{"formula": "BClBrI", "sg": "P2₁/m, monoclinic", "xc": "rev-vdW-DF2", "volume [Å³/atom]": 31.8}
{"formula": "ZnPb₂S₂Se", "sg": "Cmc2₁, orthorhombic", "xc": "DFT (r2SCAN)", "volume [Å³/atom]": 28.9}
{"formula": "In₄BAs₃Sb₂", "sg": "Cm, monoclinic", "xc": "MACE-MPA-0 (machine-learned potential)", "volume [Å³/atom]": 28.5}
{"formula": "C₂H₈BrN", "sg": "C2/m, monoclinic", "xc": "vdW-DF", "volume [Å³/atom]": 10.6}
{"formula": "β-lithium phosphate", "xc": "DFT (LDA)", "volume [Å³/atom]": 9.2, "observed": "volume 9.72 Å³/atom (diffraction)"}
{"formula": "C₈H₈OSe₂", "sg": "P1̄, triclinic", "case": "pressure: 1 GPa", "xc": "r²SCAN+D3(BJ)", "volume [Å³/atom]": 10.1}
{"formula": "silver aluminum sulfide", "sg": "P4₂/m, tetragonal", "xc": "WC", "remark": "doubtful: it relaxed to a cell whose proportions differ from the given one's by over 8%", "volume [Å³/atom]": 24.4, "observed": "AgAlS2 (P3m1): volume 18.14 Å³/atom (diffraction)"}
{"formula": "Sn₃Pb₄Te₇", "sg": "R3m, rhombohedral", "case": "(0001) biaxial strain, ε = -3.6%", "xc": "PET-OMat-S (machine-learned potential)", "volume [Å³/atom]": 33.4}
{"formula": "Bi₅As₄Te", "sg": "Immm, orthorhombic", "case": "pressure: 2 GPa", "xc": "SevenNet-l3i5 (machine-learned potential)", "volume [Å³/atom]": 27.8}
{"formula": "ordered Mg₀.₅Zn₀.₅S₀.₅Se₀.₅", "sg": "R3m, rhombohedral", "xc": "AM05", "volume [Å³/atom]": 22.9}
{"formula": "C₆H₂Br₂N₂O", "sg": "P2₁2₁2₁, orthorhombic", "case": "pressure: 4 GPa", "xc": "r²SCAN+D3(BJ)", "volume [Å³/atom]": 11.7, "observed": "C6H2Br2N2O (P212121) at ambient pressure: volume 13.87 Å³/atom (200 K, diffraction)"}
{"formula": "AgCuBa₄O₈", "sg": "Cmmm, orthorhombic", "xc": "SevenNet-0 (machine-learned potential)", "volume [Å³/atom]": 16.3}
{"formula": "B2 TaRu", "sg": "Pm-3m", "case": "at 4.5 GPa", "xc": "r²SCAN-L", "volume [Å³/atom]": 15.7, "observed": "TaRu (Pm-3m) at ambient pressure: volume 16.19 Å³/atom (diffraction)"}
{"formula": "Sn₆H₁₂N₃OP", "sg": "R3m, rhombohedral", "xc": "r²SCAN+rVV10", "volume [Å³/atom]": 16.3}
{"formula": "Sn₄CuAuPd₂", "sg": "P3̄m1, trigonal", "xc": "PET-OMat-S (machine-learned potential)", "volume [Å³/atom]": 21.0}
{"formula": "V₂Se₅", "sg": "Pmmn, orthorhombic", "xc": "HSE06+D3(BJ)", "volume [Å³/atom]": 26.7}